- NiVTeBr$_{2}$ [P$\bar{3}$m1, No. 164]: r2SCAN meta-GGA (remark: the magnetic order is undecided) maximum local moment m$_{max}$ 2.56 μ_B, volume magnetization μ$_{0M}$ 0.00 T, absolute DOS spin polarization at E$_{F}$ 0.00 %, energy of the lowest non-ferromagnetic order relative to the ferromagnetic state -18 meV per magnetic atom
- InGe$_{2}$O$_{6}$ [P$\bar{3}$1m, No. 162]: r²SCAN+rVV10 maximum local moment m$_{max}$ 0.37 μ_B, volume magnetization μ$_{0M}$ 0.00 T, energy of the lowest non-ferromagnetic order relative to the ferromagnetic state -6 meV per magnetic atom
- ZnCo2Se4 [P3m1]: r²SCAN+rVV10 maximum local moment m$_{max}$ 1.84 μ_B, volume magnetization μ$_{0M}$ 0.00 T, absolute DOS spin polarization at E$_{F}$ 0.00 %, energy of the lowest non-ferromagnetic order relative to the ferromagnetic state -76 meV per magnetic atom
- 2H-vanadium disulfide [P6$_{3}$/mmc, No. 194]: HSE06 hybrid DFT (remark: the magnetic order is undecided) maximum local moment m$_{max}$ 0.99 μ_B, volume magnetization μ$_{0M}$ 0.00 T, energy of the lowest non-ferromagnetic order relative to the ferromagnetic state 0.0 meV per magnetic atom
- RuIr$_{3}$O$_{8}$ [Immm, No. 71]: r2SCAN meta-GGA maximum local moment m$_{max}$ 0.49 μ_B, volume magnetization μ$_{0M}$ 0.05 T, absolute DOS spin polarization at E$_{F}$ 9 %, energy of the lowest non-ferromagnetic order relative to the ferromagnetic state 9 meV per magnetic atom
- CaInSe$_{2}$ [Fd$\bar{3}$m, No. 227]: r²SCAN+rVV10 (remark: the magnetic order is undecided) maximum local moment m$_{max}$ 0.16 μ_B, volume magnetization μ$_{0M}$ 0.06 T, absolute DOS spin polarization at E$_{F}$ 6 %, energy of the lowest non-ferromagnetic order relative to the ferromagnetic state 2 meV per magnetic atom
- MnVS$_{3}$ [P2$_{1}$/m, No. 11]: r2SCAN meta-GGA maximum local moment m$_{max}$ 3.67 μ_B, volume magnetization μ$_{0M}$ 0.00 T, absolute DOS spin polarization at E$_{F}$ 0.00 %
- GdLuO3 [R3c]: r2SCAN meta-GGA maximum local moment m$_{max}$ 6.85 μ_B, volume magnetization μ$_{0M}$ 0.00 T, energy of the lowest non-ferromagnetic order relative to the ferromagnetic state -1 meV per magnetic atom
- Ni$_{3}$Pt$_{7}$ [C2/m, No. 12]: r2SCAN meta-GGA maximum local moment m$_{max}$ 1.06 μ_B, volume magnetization μ$_{0M}$ 0.40 T, absolute DOS spin polarization at E$_{F}$ 30 %, energy of the lowest non-ferromagnetic order relative to the ferromagnetic state 27 meV per magnetic atom
- Mg3VS4 [P63/mmc]: r²SCAN+rVV10 maximum local moment m$_{max}$ 2.35 μ_B, volume magnetization μ$_{0M}$ 0.00 T, energy of the lowest non-ferromagnetic order relative to the ferromagnetic state -186 meV per magnetic atom
- Mo$_{4}$O$_{7}$F [P1, No. 1]: r2SCAN meta-GGA maximum local moment m$_{max}$ 0.41 μ_B, volume magnetization μ$_{0M}$ 0.00 T, absolute DOS spin polarization at E$_{F}$ 0.00 %, energy of the lowest non-ferromagnetic order relative to the ferromagnetic state -6 meV per magnetic atom
- Rb$_{6}$Cr$_{7}$Te$_{10}$ [Amm2, No. 38]: r2SCAN meta-GGA maximum local moment m$_{max}$ 3.65 μ_B, volume magnetization μ$_{0M}$ 0.00 T, energy of the lowest non-ferromagnetic order relative to the ferromagnetic state -54 meV per magnetic atom
- antiperovskite Mn$_{3}$HgN [Pm$\bar{3}$m, No. 221]: r2SCAN meta-GGA maximum local moment m$_{max}$ 3.42 μ_B, volume magnetization μ$_{0M}$ 0.61 T, absolute DOS spin polarization at E$_{F}$ 32 %, energy of the lowest non-ferromagnetic order relative to the ferromagnetic state -28.6 meV per magnetic atom
- Fe$_{6}$Si$_{6}$H [P3, No. 143]: r2SCAN meta-GGA maximum local moment m$_{max}$ 1.79 μ_B, volume magnetization μ$_{0M}$ 0.44 T, absolute DOS spin polarization at E$_{F}$ 42 %, energy of the lowest non-ferromagnetic order relative to the ferromagnetic state 7 meV per magnetic atom
- CuCrS$_{2}$ (copper chromium disulfide) [R$\bar{3}$m, No. 166]: r²SCAN+rVV10 maximum local moment m$_{max}$ 2.75 μ_B, volume magnetization μ$_{0M}$ 0.00 T, energy of the lowest non-ferromagnetic order relative to the ferromagnetic state -2 meV per magnetic atom [experiment: CuCrS2 (R3m): ordered moment = 2.37 μB (for Cr, by neutron diffraction)]
- Ca$_{2}$NbMoO$_{6}$ [P2$_{1}$/c, No. 14]: r²SCAN+U maximum local moment m$_{max}$ 1.68 μ_B, volume magnetization μ$_{0M}$ 0.00 T, energy of the lowest non-ferromagnetic order relative to the ferromagnetic state -22 meV per magnetic atom